At the r2SCAN meta-GGA level, SrHfF6 (R-3m) (on the lattice of SrTiF6) shows a ⟨d_NN⟩ of 2.051 angstrom and an average distance from the Hf site to its 6 nearest neighbors of 1.976 angstrom.
According to PET-MAD-S 1.6 (machine-learned potential), 8H-silicon carbide ([0001] axis strained uniaxially by +1.5%) has a cell volume per atom of 10.5 Å³/atom. Experiment gives unstrained SiC (8-layer polytype, P63mc) a volume of 10.34 Å³/atom (diffraction).
According to mTASK, SnGe3Se4 (Pm) has an effective mass of electrons of 0.25 m₀.
At the GGA-PBEsol level, RuTaAs (F-43m) (+3% (111) biaxial strain) shows a cell volume per atom of 17.7 Å³/atom.
At the rMGGAC level, YLi2SbTe2Se2 (P2/m) shows a reciprocal of the direction-averaged inverse hole effective mass of 0.293 m₀.
According to rev-vdW-DF2, rhombohedral Bi2Te3 (R-3m) (-1.5% uniaxial strain along [11-20]) has a cell volume per atom of 35.9 Å³/atom. Measurements on unstrained Bi2Te3 (R-3m) find a volume of 33.95 Å³/atom (diffraction).
According to LAK, cubic potassium tantalate has a cell volume per atom of 12.9 Å³/atom. Experimentally, it has a volume of 12.69 Å³/atom (298 K, diffraction).
According to HISS, Sr2NbO4 (I4/mmm) (at 20 GPa) has a cell volume per atom of 12.9 Å³/atom.
According to GGA-PBEsol, NiGa2Se4 (P-42m) has a bulk modulus B of 44 GPa.
At the PET-OMAD-S (machine-learned potential) level, SnGaZn2Pd4 (P4/mmm) shows a modulus of rigidity (Hill average) of 32.20 GPa, a Hill-averaged Young's modulus of 89.96 GPa, a second-order elastic constant C11 of 208.9 GPa, a second-order elastic constant C12 of 87.00 GPa, a second-order elastic constant C13 of 138.5 GPa and a second-order elastic constant C33 of 160.7 GPa.
At the MACE-MPA-0 (machine-learned potential) level, In2Ga3AsBi4 (R3m) (on the lattice of In2Al3AsBi4) (remark: without LO-TO splitting) shows a top zone-centre optical mode of 187 1/cm.
According to MACE-MPA-0 (machine-learned potential), MnAuSb (P4/nmm) (remark: not the ground state; without LO-TO splitting) has a top zone-centre optical mode of 172 1/cm.
According to EV93, CuK4P2S8 (P-1) has a max. atomic spin moment m_s of 0.369 μB.
At the r2SCAN meta-GGA level, Cu2ZrP2 (P-3m1) shows a wavenumber of the lowest-lying optical phonon at the Brillouin zone centre (negative if imaginary) of 107.6 1/cm.
At the r2SCAN+rVV10 level, L12 Ni3Ge (Pm-3m) ([111] axis strained uniaxially by +0.8%) shows a density of states within about 0.2 eV of the Fermi energy of 0.579 states/eV per atom, a mean Fermi speed of 1.524 10⁵ m/s, a strain energy of 0.676 meV/atom and a σ (uniaxial, tension positive) of 2.471 GPa.
At the r2SCAN meta-GGA level, Ni2CuAl (Pmmm) shows an electrical resistivity at 300 K of 5.7 uOhm cm.